Within r2SCAN, orthorhombic MgNiZn [Imma, no. 74] is found to have a phonon-limited resistivity at 300 K of 8 μΩ cm.
orthorhombic TaVGe2Si2 [Amm2, no. 38] was studied in PBEsol, where its phonon-limited resistivity at 300 K equals 12 μΩ cm.
Zr2TiCu [P4/mmm] was studied in r2SCAN, where its phonon-limited resistivity at 300 K equals 43 μΩ cm.
Within PBEsol, cubic IrCu7 [Fm-3m, no. 225] is found to have a phonon-limited resistivity at 300 K of 8 μΩ cm.
orthorhombic CaIrZn [Imma, no. 74] was studied in PBEsol, where its phonon-limited resistivity at 300 K equals 59 μΩ cm.
Within r2SCAN, trigonal Mg6Ir2Au [P-3m1, no. 164] is found to have a phonon-limited resistivity at 300 K of 18 μΩ cm.
Within r2SCAN, rhombohedral Ta2GaC [R-3m, no. 166] is found to have a phonon-limited resistivity at 300 K of 32 μΩ cm.
Pt3Cd [P4/mmm] (on the lattice of Pt3Au) was studied in PBEsol, where its phonon-limited resistivity at 300 K equals 13 μΩ cm.
Within PBEsol, ScMgAl [Imma] is found to have a phonon-limited resistivity at 300 K of 25 μΩ cm.
Within r2SCAN, cubic CaCu5 [F-43m, no. 216] is found to have a phonon-limited resistivity at 300 K of 17 μΩ cm.
cubic Mg2PtAg [Fm-3m, no. 225] was studied in r2SCAN, where its phonon-limited resistivity at 300 K equals 5 μΩ cm.
Within PBEsol, Zr6RuAlC4 [P-6m2] is found to have a phonon-limited resistivity at 300 K of 48 μΩ cm.
Within PBEsol, hexagonal PdAl2 [P-62m, no. 189] is found to have a phonon-limited resistivity at 300 K of 24 μΩ cm.
Experiment gives unstrained Lu (P63/mmc) a resistivity of 58.2 μΩ cm (polycrystal, 295 K, handbook value). Lu [P63/mmc] (+3% biaxial strain in the (11-20) plane, other dimensions held) was studied in r2SCAN, where its phonon-limited resistivity at 300 K equals 60 μΩ cm.
orthorhombic Y2InGe [Amm2, no. 38] (using the La2InGe cell parameters) was studied in PBEsol, where its phonon-limited resistivity at 300 K equals 54 μΩ cm.
Within r2SCAN, tetragonal Ag2NiAl3 [P4/mmm, no. 123] (using the Rh2NiAl3 cell parameters) is found to have a phonon-limited resistivity at 300 K of 5 μΩ cm.
Within PBEsol, SrPtGa3 [I4mm] is found to have a phonon-limited resistivity at 300 K of 19 μΩ cm.
Within PBEsol, tetragonal ScZr3 [P4/mmm, no. 123] (using the YZr3 cell parameters) is found to have a phonon-limited resistivity at 300 K of 99 μΩ cm.
hexagonal Sc2C [P6_3mc, no. 186] was studied in PBEsol (remark: doubtful), where its phonon-limited resistivity at 300 K equals 52 μΩ cm.
Within r2SCAN, cubic AgCu7 [Fm-3m, no. 225] is found to have a phonon-limited resistivity at 300 K of 2 μΩ cm.
Within r2SCAN, hexagonal Y3AuNiCuAl3 [P-6, no. 174] is found to have a phonon-limited resistivity at 300 K of 34 μΩ cm.
tetragonal HfMo5Ge2 [P-4m2, no. 115] was studied in r2SCAN, where its phonon-limited resistivity at 300 K equals 30 μΩ cm.
Within PBEsol, monoclinic ZrTi3Si4 [Pm, no. 6] is found to have a phonon-limited resistivity at 300 K of 21 μΩ cm.
IrAl [P3m1] (on the lattice of NiAl) was studied in PBEsol, where its phonon-limited resistivity at 300 K equals 14 μΩ cm.